Calculated properties

r²SCAN+rVV10 run on CrB-type GaLa finished: density = 6.29 g/cm³, energy above competing phases = -7 meV/atom, cohesive energy = 4.32 eV/atom, states at Fermi level = 0.67 per eV per atom
DD-RSH-CAM with spin-orbit coupling run on SnBa3O5 [No. 140] finished: computed excess of the least direct gap over the band gap by DD-RSH-CAM = 0.00 eV
HSE06 hybrid DFT run on Ca3SbBO3 [No. 194] finished: net magnetic moment = 0.00 μB/atom
DFT (PBEsol) run on Ti8CN7 [No. 225], dilute Hf solute finished: heat of solution of Hf on Ti's site = -1.77 eV, heat of solution of Hf on Ti's site at saturation = 0.35 eV, change of volume by one atom of Hf on Ti's site = 4.9 Å³
r2SCAN meta-GGA run on PtFe4 [No. 87], Al in an interstitial position (Al_i) finished: voltage for one added Al atom = -1.24 V, volume that one added Al atom takes up = 22.6 Å³, change of the cell's net moment with one Al atom added = -1.26 μB
r²SCAN+rVV10 run on β-bismuth tantalate finished: computed band gap = 3.32 eV; vs experiment: band gap = 3.06 eV (powder, UV-vis diffuse reflectance)
r²SCAN+rVV10 run on Ba2Ir3O8 [C2/m], (100) surface finished: work function = 1.53 eV
HSE06, as a correction to r²SCAN+rVV10 run on ZnMgS2 [No. 33], (010) facet finished: ionisation energy by HSE06 at the most stable face = 7.01 eV, electron affinity by HSE06 = 2.93 eV